Calculated properties

La2Co2GaSi (P4mm) by DFT-r2SCAN → total magnetic moment per atom 0.00 μB/atom
MnFeCoAs (Cmcm) by DFT-r2SCAN → D_calc 7.49 g/cm³, cohesion energy 4.07 eV/atom, density of states at the Fermi energy 0.433 per eV per atom
CaSmAlO4 (I4mm, #107) by DFT-r2SCAN → D_calc 5.81 g/cm³, formation energy with respect to competing phases 7 meV/atom
LaHfSbO6 (P6_322, #182) by DFT-r2SCAN → mean atomic volume 14.5 Å3/atom
Sc2CBrCl (P3m1, #156) by DFT-HSE06 → calculated smallest direct gap 2.01 eV
tetragonal TlInTe2 (I4/mcm) by DFT-r2SCAN → formation energy from the elements -0.49 eV/atom
CsHgBr3 (P3_121, #152) by r2SCAN+rVV10 → formation energy from the elements -1.19 eV/atom
silver tetrathiophosphate (Pmn2_1, #31) by DFT-HSE06 → calculated band gap 2.32 eV [observed: optical gap 2.43 eV (at room temperature, by diffuse reflectance)]
BPH2F6 (P21/m) by r2SCAN+D4 → D_calc 2.28 g/cm³
Nb2Mo2O11 (R-3m) by DFT-HSE06 → calculated band gap 3.53 eV
SrTiF5 (C2/c, #15), gap: HSE06, wavelength: 589, thickness: 500 by r2SCAN with independent particles and HSE06's gap, at 589 nm → index of refraction at λ = 589 nm (if hν is below the direct bandgap) 1.44, double refraction at 589 nm (if that is longer than the direct-gap wavelength) 0.038
Zn3FeTeSe3 (Pmm2, #25) by DFT-r2SCAN → total magnetic moment per atom 0.00 μB/atom
YH2Cl (P21/m) by r2SCAN+rVV10 → mean atomic volume 14.4 Å3/atom
ferrous oxide (I4_1/acd, #142) by r2SCAN+U → mean atomic volume 10.3 Å3/atom [observed: FeO (R-3m): volume 10.04 Å³/atom (12 K, diffraction)]
alpha-gadolinium sesquisulfide by DFT-HSE06 → maximum local magnetic moment 7.00 Bohr magnetons, μ_0M 0.00 T, energy of the lowest non-ferromagnetic order relative to the ferromagnetic state -1 meV per magnetic atom
cesium monoxide (Pnma, #62) by r2SCAN+rVV10 → formation energy from the elements -1.18 eV/atom [observed: Cs2O (R-3m): formation enthalpy -345.9 kJ/mol, or -1.195 eV/atom (298 K, thermochemical tables)]